Calculated properties

PBEsol run on orthorhombic ordered Sn0.2Si0.8C [No. 44] (remark: without LO-TO splitting) finished: highest zone-center phonon = 863 cm⁻¹
HSE06+D3 run on calomel (ClHg) (remark: doubtful: two programs disagree under rev-vdW-DF2) finished: lattice constant a = 4.576 Å; vs lab value: a = 4.47, c = 10.88 Å
r2SCAN run on orthorhombic NbSi2Ti [No. 71], lattice parameters set to TiVSi2 values finished: density of states within about 0.2 eV of the Fermi level = 0.470 states/eV per atom, mean Fermi velocity = 5.737 10⁵ m/s, Drude plasma energy (mean over directions) = 6.112 eV, resistivity times mean free path, ρλ (mean over directions) = 9.393 10⁻¹⁶ Ω m²
r2SCAN run on tetragonal Ag2HfLiNaS4 [No. 111], +1% equibiaxial strain in (001) finished: volume = 25.2 Å³ per atom
r2SCAN run on tetragonal Rh4TiZn3 [No. 123] finished: density of states within about 0.2 eV of the Fermi level = 0.344 states/eV per atom
HSE06+D3(BJ) run on rhombohedral BiGaO3 [No. 148] finished: calculated band gap = 4.19 eV
HSE06 run on RuAl2 [Fm-3m] (remark: without LO-TO splitting) finished: highest zone-center phonon = 330 cm⁻¹
PET-MAD-S 1.6 (machine-learned potential) run on monoclinic C3SSe2Y6 [No. 12], +0.5% equibiaxial strain in (001) finished: energy relative to the unstrained cell = 0.588 meV/atom, mean in-plane stress, positive in tension = 0.967 GPa